Calculated properties

[PBEsol] HfVO₄ (P2₁), +3% biaxial strain in (010), no Poisson relaxation: net moment = 0.17 μB per atom
[LAK] MnCoSn2 (Fm-3m), -0.8% biaxial strain in the (111) plane (remark: not the ground state): net moment = 1.16 μB per atom
[r²SCAN] FeCoPdNi (Pmmm), +3% biaxial strain in (100), no Poisson relaxation: net moment = 1.49 μB per atom [experiment: unstrained Fe0.25Co0.25Ni0.25Pd0.25 (alloy, Fm-3m): saturation moment per atom = 1.458 μB (50 K, isothermal magnetization curve)]
[PBE] Mn₂Zn₃Ga₂ (Pnma): net moment = 0.77 μB per atom